Task: estimate the r²SCAN result for La6Rh3Pd (space group P21/m).
Answer: net magnetic moment μ 0.00 Bohr magnetons per atom

Q: What does rev-vdW-DF2 give for RbNaO (space group #129)?
A: The net magnetic moment μ is 0.00 Bohr magnetons per atom.

Q: What does r2SCAN+rVV10 give for GeSe2 (space group #72)?
A: The net magnetic moment μ is 0.00 Bohr magnetons per atom.

Q: What does r²SCAN give for A15 Ti3Hg (space group Pm-3n)?
A: The net magnetic moment μ is 0.00 Bohr magnetons per atom.

Q: What does r²SCAN give for TbAgO2 (space group #166) (remark: 4f moments left out)?
A: The net magnetic moment μ is 0.00 Bohr magnetons per atom.

Task: estimate the optB86b-vdW result for CaCu2S2 (space group #164).
Answer: net magnetic moment μ 0.00 Bohr magnetons per atom

Task: estimate the r2SCAN+rVV10 result for Sn (space group Fm-3m).
Answer: net magnetic moment μ 0.00 Bohr magnetons per atom

Task: estimate the r2SCAN+rVV10 result for Li2HfAs2 (space group #164).
Answer: net magnetic moment μ 0.00 Bohr magnetons per atom

Q: What does r2SCAN+U+rVV10 give for CrBr3 (space group #193)?
A: The net magnetic moment μ is 0.00 Bohr magnetons per atom.
In experiments on CrBr3 (layered rhombohedral, R-3), the saturation moment per atom is 0.75 μB (magnetization).

Q: What does r²SCAN give for Li2ThN2 (space group #164)?
A: The net magnetic moment μ is 0.00 Bohr magnetons per atom.

Task: estimate the r²SCAN result for VFe (space group #221).
Answer: net magnetic moment μ 0.41 Bohr magnetons per atom
Measurements on it find a saturation moment per atom of 0.49 μB (CuZn type, 0 K, ordered state).

Task: estimate the r2SCAN+rVV10 result for NbTe4 (space group #124).
Answer: net magnetic moment μ 0.00 Bohr magnetons per atom